Formula, Symmetry, Case, Functional, Atomic volume [Å³/atom], measured
Sc2Si3Ge, R-3m, -, AM05, 16, -
HfAl7, Fm-3m, -, rev-vdW-DF2, 17, -
CuZrHf, P4/nmm, -, vdW-DF2, 20, -
Y4Si3Ge5, C2, -, PBEsol, 20, -
SnIn2I4, C2/m, pressure: 0.5 GPa, PBEsol, 36, -
ZnAg2GeS3Te, Cm, -, HSE06, 24, -
Cd4SSeTe2, Pmm2, -, HSE06, 25, -
Cs2SnF6, P-3m1, -, MACE-MPA-0 (machine-learned potential), 21, -
In3B2NP4, R3m, -, HSE06, 18, -
AgHf2, I4/mmm, -, optB88-vdW, 21, -
Sr3SiO, Imma, -, r²SCAN+D3(BJ), 25, Sr3SiO (Pnma): volume = 25.54 Å³/atom (diffraction)
Li2CsF3, I4/mmm, -, r2SCAN, 13, -
lead telluride, P6_3/mmc, under biaxial strain of +2.4% in the (11-20) plane, LDA, 33, "unstrained PbTe (Fm-3m): volume = 33.61 Å³/atom (298 K, diffraction)"
Al3Ru4Si, Pmmm, -, PET-OMat-S (machine-learned potential), 13, -
h-magnesium oxide, -, -, rigid-ion Morse (force field), 11, "MgO (Fm-3m): volume = 9.34 Å³/atom (296 K, diffraction)"
TaSnTiS6, P3m1, -, r²SCAN+rVV10, 21, -
CdZnGe2Sb4, I-4, -, PBEsol, 30, -
TaSn3C, Pm-3m, -, r2SCAN, 20, -
TaZrB4, P6/mmm, 1/1 superlattice, PET-MAD-S 1.6 (machine-learned potential), 10, -
Sr3BrCl5, Amm2, -, r2SCAN, 27, -
Li2TiTeO6, Fm-3m, -, r2SCAN, 11, -
TaZrLa2Ge2, Immm, -, HSE06, 25, -
SnInAgMg, P3m1, -, optB86b-vdW, 25, -
SnSi2Ge, Cm, -, PET-OMat-S (machine-learned potential), 25, -